When AuInTe2 (R3m) is calculated with r2SCAN, the calculated bandgap is 0.0 eV. We ran PBE0@PBE on AgInSTe (C2) (I212121 order) and found that its calculated bandgap is 1.6 eV. When PbS (Fm-3m) (on the lattice of PbSe) is calculated with r2SCAN+rVV10, the calculated bandgap is 0.9 eV. In the lab, unstrained PbS (Fm-3m) shows a band gap of 0.41 eV (powder, diffuse reflectance). We ran PBE0@PBE on WMoO6 (P21) (-3% uniaxial strain along [010]) and found that its calculated bandgap is 3.7 eV.